First-principles data

MgZn₂Se₃ (magnesium zinc selenide) (#119) by r²SCAN -> formation energy from the elements -1.04 eV per atom
KO2Cl (C2/c) by HSE -> mean atomic volume 21.6 Å³ per atom; vs lab value: KO2Cl (Cmcm): volume = 18.07 Å³/atom (293 K, diffraction)
cadmium monosulfide (#160) by HSE -> calculated smallest direct gap 2.179 eV; vs lab value: CdS (wurtzite, P63mc): band gap = 2.42 eV (at Γ)
Cs₂Mg₂CuAgSe₄ (#12) by GGA-PBEsol -> mean atomic volume 28.4 Å³ per atom